First-principles data

[PBEsol] monoclinic SnGe2N4 (space group #11), -1.5% biaxial strain in the (100) plane, other dimensions held: strain energy E_s = 7.645 meV atom⁻¹, average in-plane stress (tensile positive) = -5.832 GPa
[PBEsol] Mn2PdNi5 (space group Pmmm): ΔE_f = -0.08 eV per atom
[rVV10] monoclinic ordered Sn0.125Ge0.875O (space group #8): harmonic mean of the directional hole effective masses = 0.553 mₑ
[PBEsol] orthorhombic Zn3Au3Si2 (space group #47), at 8 GPa: average volume per atom = 14.6 Å3/atom
[r²SCAN+D3(BJ)] orthorhombic LiBiSCl2 (space group #63): effective mass of electrons = 0.42 mₑ
[LDA] 4H-tin disulfide (space group #186): bulk modulus K = 42 GPa; vs measured: SnS2 (P-3m1): bulk modulus 27.9 GPa
[LDA] trigonal ordered MoS1.5Se0.5 (space group #156), +0.5% uniaxial strain along [11-20]: strain energy E_s = 0.298 meV atom⁻¹, axial stress under uniaxial loading (tensile positive) = 1.077 GPa
[PBE] orthorhombic Ti8BiO7 (space group #65), +2.4% biaxial strain in the (001) plane: distance from Ti to its farthest first-shell neighbor = 2.098 angstrom, relative change in the (001) interplanar spacing = -1.581 %
[PBEsol] tetragonal ScHfCu2 (space group #123), +1% uniaxial strain along [100]: frequency of the lowest Γ-point optical mode (negative values denote imaginary frequencies) = 108.0 cm⁻¹
[BLYP] hexagonal AgAu4In (space group #187): average volume per atom = 20.4 Å3/atom
[GLLB-SC] trigonal Ca2PF (space group #164): effective mass of electrons = 0.43 mₑ
[LDA] Sb2Se2Te, sheet, +0.8% biaxial strain in its plane (remark: doubtful): IP = 5.65 eV
[SevenNet-l3i5 (machine-learned potential)] Nb2VCN2 (space group I4mm): elastic stiffness constant C44 = 68.54 GPa, ν_VRH = 0.308, isotropic aggregate V_P = 7.571 km/s, transverse acoustic velocity v_T in polycrystalline form = 3.989 km/s, Debye temperature from elastic wave velocities = 605.7 K
[LDA] trigonal NbRu3Al2 (space group #164): density of states N(E) averaged over approximately E_F ± 0.2 eV = 0.464 states/eV per atom
[PBE] orthorhombic CaFeOs2C4 (space group #63): lattice parameter along the a axis = 3.233 angstrom, lattice parameter b = 10.67 angstrom, unit-cell parameter c = 9.651 angstrom
[PBEsol] monoclinic Al4PAsSb2 (space group #8): effective mass of electrons = 0.34 mₑ
[LDA] monoclinic ZrTiSiGe (space group #6), at 12 GPa: lattice parameter along the a axis = 5.045 angstrom, lattice parameter b = 3.627 angstrom, unit-cell parameter c = 6.577 angstrom, density = 6.619 g/cm^3, average nearest-neighbour interatomic distance = 2.494 angstrom, shortest Si–neighbor distance in the first coordination shell = 2.410 angstrom
[r2SCAN] W3Ti4MoSi8 (space group Pm): shortest W–neighbor distance in the first coordination shell = 2.479 angstrom, distance from W to its farthest first-shell neighbor = 2.628 angstrom
[SevenNet-0 (machine-learned potential)] rhombohedral BaCaPt3O8 (space group #160): ΔE_f = -1.29 eV per atom
[PBE] cubic Y3ScCu4 (space group #229), +1.5% biaxial strain in the (001) plane: density = 5.729 g/cm^3, average nearest-neighbour interatomic distance = 2.987 angstrom, shortest Y–neighbor distance in the first coordination shell = 2.987 angstrom, distance from Y to its farthest first-shell neighbor = 2.987 angstrom, relative change in the (001) interplanar spacing = -1.401 %
[PBE+D3(BJ)] monoclinic VPtTe4 (space group #10): average volume per atom = 24.7 Å3/atom
[PBEsol] cubic Na6CdI8 (space group #225) (remark: doubtful): harmonic mean of the directional hole effective masses = 1.351 mₑ
[PBE] rhombohedral lead titanate (space group #160) (remark: without LO-TO splitting): highest-frequency Γ mode without LO–TO splitting = 571 cm⁻¹; vs measured: PbTiO3 (tetragonal perovskite, P4mm): highest zone-centre phonon 626.8 cm⁻¹ (ceramic, 300 K, unpolarised Raman)
[PBEsol] PbSi5 (space group C2/m), +1% biaxial strain in the (010) plane: average volume per atom = 23.0 Å3/atom